Calculated properties

Compound & Space group & System & Theory & Remark & Result & experiment \\
\hline
Tl2SnCl6 (thallium hexachlorostannate) & #225 & - & r2SCAN meta-GGA & - & net moment 0.00 μB/atom & - \\
TmNiGe2 & #63 & - & r2SCAN meta-GGA & - & volume 17.1 Å³/atom & - \\
BaIn2Sb4 & Pnma & temperature: 900, bands: hse06, carriers: holes, doping: 19 & strained cells' levels (r2SCAN, without spin-orbit coupling) & - & holes' deformation potential 1.3 eV & - \\
Tc2N & #194 & - & DFT (PBEsol) & - & volume 11.0 Å³/atom & - \\
Fe3GaSi2 & #164 & double counting: fixed, bands: r2scan, kelvin: 600, wavelength: 5000 & r2SCAN+DMFT at 600 K with a fixed double counting & - & paramagnet's gap in DMFT's optics 0.0 eV; reflectance at 5000 nm by DMFT 95 %; absorption coefficient at 5000 nm by DMFT 40.6 per μm; weight of the conductivity under 0.5 eV by DMFT, as a share of the bands' 82 %; solar absorptance of a flat surface by DMFT 49.3 %; daylight transmittance of a metal's 10 nm film by DMFT 26 % & - \\
Ba3GeO(120) surface & #62 & - & r2SCAN meta-GGA & perhaps lowered by a distortion & surface energy 0.55 J/m2 & - \\
SrW2O6 & #12 & - & r2SCANh & - & static permittivity 12.7 & - \\
Ti4NbCo5 & #123 & - & r2SCAN meta-GGA & - & bulk modulus 166 GPa & - \\
Mg3Al2Se6 & R3 & - & r2SCAN meta-GGA & - & electronic permittivity by r2SCAN 4.65 & - \\
CsNdHgSe3 & #63 & - & HSE06 hybrid DFT & - & volume 33.6 Å³/atom & volume = 31.80 Å³/atom (153 K, diffraction) \\
ecandrewsite (zinc metatitanate) & - & - & G0W0@r2SCAN, with spin-orbit coupling where it matters, at 300 K & - & density-of-states mass of the holes by G0W0 6.17 mₑ & - \\
CaCu4P2 & #136 & - & DFT (PBEsol) & - & phonon-limited resistivity at 300 K along the best direction 10.69 μΩ cm; ratio of the highest to the lowest resistivity by direction 2.33; phonon-limited resistivity at 77 K by Ziman's formula 2.15 μΩ cm; rise of the phonon-limited resistivity with temperature at 300 K 0.384 % per K; Drude lifetime of the electrons at 300 K 27.9 fs; plasma energy in PBEsol 3.19 eV & - \\
CsEr6CI12 & #148 & - & HSE06 hybrid DFT & 4f levels left out & theoretical band gap 0.99 eV & - \\
LaBi3Te6 & P21/m & - & AMSET without the carriers' screening of phonons (r2SCAN's bands fitted to HSE06's, with spin-orbit coupling) & - & mobility of electrons at 900 K by AMSET 12 cm²/(V s); peak power factor with electrons at 900 K by AMSET 4.3 μW/(cm K²); Seebeck coefficient with 10¹⁹ electrons per cm³ at 900 K by AMSET -174 μV/K; peak figure of merit with electrons at 900 K for an assumed lattice 0.30; mobility of electrons at 900 K by AMSET along the second-best axis 15 cm²/(V s); rate at which polar phonons scatter electrons in the pure crystal at 900 K 216.0 per ps & - \\
AgMgGaSe3 & #21 & - & an optimally tuned hybrid with spin-orbit coupling & - & theoretical band gap 2.03 eV & - \\
Pb2WO5 & #14 & - & HSE06 hybrid DFT & - & theoretical least direct gap 3.89 eV & Pb2WO5 (C2/c): band gap = 3.4 eV (powder, UV/Vis reflectance edge) \\
La5GaTe4 & I4/m & - & r2SCAN+rVV10 & - & volume 33.4 Å³/atom & - \\
SmPdSn & Pnma & - & r2SCAN meta-GGA & - & density 9.09 g/cm³; energy above competing phases -89 meV/atom; states at Fermi level 0.54 per eV per atom & - \\
ZrTiCo & Imma & - & DFT (PBEsol) & - & theoretical band gap 0.00 eV & - \\
tetragonal diplatinum silicide & - & start: PBEsol & G0W0@PBEsol & - & lifetime of electrons at 2 eV by G0W0 from PBEsol 9.3 fs; inelastic mean free path of electrons at 2 eV by G0W0 from PBEsol 10.3 nm; lifetime of holes at 2 eV by G0W0 from PBEsol 13.7 fs; inelastic mean free path of holes at 2 eV by G0W0 from PBEsol 8.0 nm; inelastic mean free path of electrons at 5 eV by G0W0 from PBEsol 2.2 nm & - \\
Ti4CrBi2 & I4/mcm & double counting: fixed, kelvin: 600, wavelength: 365 & r2SCAN+DMFT at 600 K with a fixed double counting, paramagnetic, from the conductivity under 0.5 eV & - & plasma energy of the conductivity under 0.5 eV by DMFT 2.25 eV & - \\
NbSi2 (niobium disilicide) & #63 & - & r2SCAN meta-GGA & - & volume 15.0 Å³/atom & NbSi2 (P6222): volume = 14.60 Å³/atom (diffraction) \\
ScNbO4 (scandium niobate) & #12 & - & r2SCAN meta-GGA & - & electronic permittivity by r2SCAN 4.29 & - \\
Cu2Zn3(AsO4)4 & P1 & - & AMSET without the carriers' screening of phonons (r2SCAN's bands fitted to HSE06's, with spin-orbit coupling) & - & mobility of electrons at 900 K by AMSET 0.0 cm²/(V s); peak power factor with electrons at 900 K by AMSET 0.3 μW/(cm K²); Seebeck coefficient with 10¹⁹ electrons per cm³ at 900 K by AMSET -595 μV/K; peak figure of merit with electrons at 900 K for an assumed lattice 0.03; mobility of electrons at 900 K by AMSET along the second-best axis 0.0 cm²/(V s); rate at which polar phonons scatter electrons in the pure crystal at 900 K 1410.5 per ps & - \\
Er2GaTe & #63 & - & Boltzmann equation in r2SCAN & - & share of the lattice thermal conductivity that is tunnelling between modes at 300 K by the Boltzmann equation in r2SCAN 2.16 %; mean width of the phonons, as a share of their frequency, at 300 K by the Boltzmann equation in r2SCAN 1.06 % & - \\
CaAl2S4 (calcium thioaluminate) & #70 & - & r2SCANh, of the electrons alone, at long wavelengths & - & birefringence 0.110; refractive index 2.099 & - \\
Cu2CoSiO5 & #12 & temperature: 300 & Boltzmann equation in PET-OMat, on a structure that the potential relaxed and DFT didn't & without scattering by spins & mean lattice thermal conductivity at 300 K by the Boltzmann equation in a learned potential 2.61 W/(m K); lattice thermal conductivity in its best direction at 300 K by the Boltzmann equation in a learned potential 4.02 W/(m K); lattice thermal conductivity in its worst direction at 300 K by the Boltzmann equation in a learned potential 1.64 W/(m K); ratio of the best direction's lattice thermal conductivity to the worst's at 300 K by the Boltzmann equation in a learned potential 2.45; mean lattice thermal conductivity with one isotope of each element at 300 K by the Boltzmann equation in a learned potential 2.62 W/(m K); lattice thermal conductivity along a at 300 K by the Boltzmann equation in a learned potential 2.43 W/(m K) & - \\
Ge2SiAs3 & C2/m & - & r2SCAN+D4 & - & energy of formation -0.08 eV/atom & - \\
TiRhZn & #164 & - & r2SCAN meta-GGA & - & resistivity at 300 K of a square wire 8 nm wide in r2SCAN, with any correction for spin-orbit coupling 59.5 μΩ cm; Drude lifetime of the electrons at 300 K in r2SCAN, with any correction for spin-orbit coupling 10.8 fs; phonon-limited resistivity at 77 K by Ziman's formula in r2SCAN, with any correction for spin-orbit coupling 7.55 μΩ cm; plasma energy in r2SCAN, with any correction for spin-orbit coupling 3.24 eV; rise of the phonon-limited resistivity with temperature at 300 K 0.357 % per K; ratio of the highest to the lowest resistivity by direction in r2SCAN, with any correction for spin-orbit coupling 1.42 & - \\
CaCo2P2(105) surface & #139 & - & r2SCAN meta-GGA & - & work function 3.19 eV & - \\
MnAl3 & #139 & - & r2SCAN meta-GGA & - & energy of formation -0.22 eV/atom & MnAl3 (phase not stated): formation enthalpy = -15.3 kcal/mol (298 K) \\
Ba4CaMg3 & #47 & - & linear response in r2SCAN & - & electron-phonon coupling λ 0.41 & - \\